First-principles data

At the revPBE level, Fe4GeSi3 in R3 (remark: doubtful: it includes the strain energy of another functional's geometry) shows a formation energy from the elements of -0.29 eV per atom.

According to DFT-PBEsol, HfO8Ti2W in Cm has a formation energy from the elements of -2.95 eV per atom.

At the DFT (LDA) level, CoP in Fm-3m shows a formation energy from the elements of -0.18 eV per atom. In experiments on CoP (Pnma), the formation enthalpy is -146 kJ/mol (298 K).

According to DFT (LDA), CoF6InK2 in Fm-3m (remark: doubtful: it includes the strain energy of another functional's geometry) has a formation energy from the elements of -2.49 eV per atom.

At the SevenNet-0 (machine-learned potential) level, Ca3GeN in Pm-3m shows a formation energy from the elements of -0.79 eV per atom.

At the SevenNet-l3i5 (machine-learned potential) level, VPb3 in Pm-3n shows a formation energy from the elements of 0.46 eV per atom.

According to SevenNet-l3i5 (machine-learned potential), AlBN2 in P-6m2 (remark: doubtful: it includes the strain energy of another functional's geometry) has a formation energy from the elements of -0.42 eV per atom.

According to DFT-PBE, LuN2Sc in P4/mmm has a formation energy from the elements of -1.90 eV per atom.

At the PET-OMAD-S (machine-learned potential) level, Zn4SSe2Te in I-4 shows a formation energy from the elements of -0.62 eV per atom.

According to DFT (LDA), TaNb2N3 in P-3m1 (remark: doubtful: it includes the strain energy of another functional's geometry) has a formation energy from the elements of -1.56 eV per atom.

At the r2SCAN+SOC level, Au4P4PbSn in Amm2 (remark: doubtful: it includes the strain energy of another functional's geometry) shows a formation energy from the elements of -0.16 eV per atom.

At the SevenNet-0 (machine-learned potential) level, Ge3O8Sn in C2/m shows a formation energy from the elements of -1.64 eV per atom.

At the PBE+D3(BJ) level, Janus SnSSe in P3m1 shows a formation energy from the elements of -0.44 eV per atom.

At the DFT (LDA) level, Fe8Mo3Ti in P3m1 shows a formation energy from the elements of -0.19 eV per atom.

At the DFT-PBE level, GeNi4Si3 in R3 (remark: doubtful: it includes the strain energy of another functional's geometry) shows a formation energy from the elements of -0.32 eV per atom.

According to PW91, In4PSb3 in Amm2 (remark: doubtful: it includes the strain energy of another functional's geometry) has a formation energy from the elements of -0.13 eV per atom.

At the DFT-PBEsol level, Zr2Ti2Pt3Si5 in C2 shows a formation energy from the elements of -0.62 eV per atom.

According to DFT-PBE, C3Ge2Si in Cm (remark: doubtful: it includes the strain energy of another functional's geometry) has a formation energy from the elements of 0.46 eV per atom.

According to SevenNet-0 (machine-learned potential), In2Ga3AlAs6 in P3m1 has a formation energy from the elements of -0.31 eV per atom.

At the SevenNet-0 (machine-learned potential) level, CdO2Sn in P4mm (remark: doubtful: it includes the strain energy of another functional's geometry) shows a formation energy from the elements of -1.05 eV per atom.

According to DFT-r2SCAN, Si2TaTi in Pmm2 (remark: doubtful: it includes the strain energy of another functional's geometry) has a formation energy from the elements of -0.37 eV per atom.

According to DFT (LDA), tetragonal S2Si in I-42d has a formation energy from the elements of -0.74 eV per atom. In experiments on S2Si (Ibam), the formation enthalpy is -250 kJ/mol (298 K, thermochemical tables).

According to RPBE, Ag3Ga2Ni3 in Pmmm (remark: doubtful: it includes the strain energy of another functional's geometry) has a formation energy from the elements of -0.01 eV per atom.

According to DFT-r2SCAN, Cd2CuGaSe4 in I-42m has a formation energy from the elements of -0.65 eV per atom.